formula & space group & case & theory & average volume per atom [A^3/atom] & experimental value \\
\hline
hexagonal Ni6Ge2P & P-62m & - & DFT-PBEsol & 11.4 & - \\
rhombohedral Mg2TiGeO6 & R3 & - & DFT-PBE & 10.5 & - \\
monoclinic Zn2SeTe & Pm & (001) in-plane biaxial strain of -0.75% & Stillinger-Weber (force field) & 25.4 & - \\
monoclinic Ga5Al3N8 & Cm & +1.5% axial strain in the [001] direction & SevenNet-l3i5 (machine-learned potential) & 11.4 & - \\
monoclinic Li5TaO5 & C2/m & +0.8% axial strain in the [100] direction & DFT-PBE & 10.0 & - \\
monoclinic Co4NiRuCu2 & P2/m & - & DFT (LDA) & 10.7 & - \\
tetragonal Pd4SiGe3 & I4mm & - & WC & 15.3 & - \\
α-GeTe & R3m & at 6 GPa & DFT (r2SCAN) & 24.6 & GeTe (Fm-3m) at ambient pressure: volume = 27.27 Å³/atom (diffraction) \\
tetragonal Zr2CN & P4/mmm & -3% axial strain in the [001] direction & DFT-PBEsol & 12.0 & - \\
rhombohedral Sr3CaSi8 & R32 & - & SevenNet-0 (machine-learned potential) & 23.0 & - \\
tetragonal TaVSe5 & I4mm & under 2 GPa pressure & DFT-PBEsol & 34.6 & - \\
orthorhombic HfTi3C2N2 & Pmm2 & +1.5% axial strain in the [010] direction & GFN1-xTB (tight binding) & 10.0 & - \\
Ag6GaSb & Pmm2 & - & DFT-PBEsol & 17.5 & - \\
orthorhombic titanium(III) oxide chloride (TiOCl) & Pmmn & (001) in-plane biaxial strain of +3% & rVV10 & 16.8 & unstrained TiOCl (Pmmn): volume = 17.06 Å³/atom (diffraction) \\
orthorhombic InGaPAs & Pmm2 & (100) in-plane biaxial strain of -1% & PET-MAD-S 1.6+D3(BJ) (machine-learned potential) & 23.5 & - \\
t-hafnium(IV) oxide & - & - & SCAN & 10.9 & HfO2 (P21/c): volume = 11.53 Å³/atom (diffraction) \\
hcp Ag & P63/mmc & -3% biaxial strain in the (0001) plane & EAM (force field) & 16.6 & unstrained Ag (P63/mmc): volume = 17.81 Å³/atom (diffraction) \\
PbHgSeTe & P3m1 & - & PET-OMAD-S (machine-learned potential) & 35.9 & - \\
triclinic Hf3ZrSe8 & P-1 & - & PBE+D3(BJ) & 24.3 & - \\
orthorhombic GeSi3O8 & Immm & -4.5% axial strain in the [010] direction & DFT-PBEsol & 7.9 & - \\
monoclinic Ge2STe & Cm & (001) in-plane biaxial strain of -2% & DFT-PBE & 24.5 & - \\
monoclinic Pt3CoGeSi3 & Pm & (001) in-plane biaxial strain of -1.5% & PET-OMat-S (machine-learned potential) & 14.6 & - \\
low kalsilite (KAlSiO4) & - & (0001) in-plane biaxial strain of -1% & DFT-PBEsol & 14.3 & unstrained KAlSiO4 (P63): volume = 14.32 Å³/atom (diffraction) \\
LaThW2B8 & Amm2 & -0.75% biaxial strain in the (001) plane & r2SCAN+D3(BJ)-ATM+SOC & 11.2 & - \\